PBE gives the vanadium nickel arsenide VNiAs in Pnma a V/N of 13.1 Å³ per atom. LDA predicts that MgGeO2 in P4/nmm has a V/N of 12.7 Å³ per atom. PBEsol gives ordered Ga<sub>0.5</sub>Al<sub>0.5</sub>P in P3m1 a V/N of 20.3 Å³ per atom. PET-OMAD-S (machine-learned potential) predicts that ZnIn2Se4 in I-4 has a V/N of 26.5 Å³ per atom. In the lab, it shows a volume of 26.60 Å³/atom (diffraction). PBE predicts that smithsonite (ZnCO<sub>3</sub>) has a V/N of 9.8 Å³ per atom. In the lab, ZnCO3 (R-3c) shows a volume of 9.39 Å³/atom (diffraction). r2SCAN predicts that B27 TiSi (-1.5% [010] uniaxial strain) has a V/N of 14.6 Å³ per atom. PET-OMat-S (machine-learned potential) gives InBNAs in P3m1 a V/N of 15.3 Å³ per atom. GFN1-xTB (tight binding) gives ordered Zr<sub>0.25</sub>Ti<sub>0.75</sub>O<sub>2</sub> in P2 (pressure: 10 GPa) (remark: doubtful: it relaxed to a cell whose proportions differ from the given one's by over 8%) a V/N of 9.1 Å³ per atom. rVV10 gives the iron niobium sulfide FeNbS<sub>4</sub> in P-6m2 a V/N of 18.4 Å³ per atom. MACE-MPA-0 (machine-learned potential) gives WMo3 in P4/mmm (+1.5% biaxial strain in the (001) plane) a V/N of 16.0 Å³ per atom. GFN1-xTB (tight binding) predicts that ordered AlP<sub>0.5</sub>As<sub>0.25</sub>Sb<sub>0.25</sub> in Pmm2 has a V/N of 22.2 Å³ per atom. PBEsol predicts that BaSrHf2O6 in P4/mmm (-1% biaxial strain in the (100) plane) has a V/N of 13.8 Å³ per atom.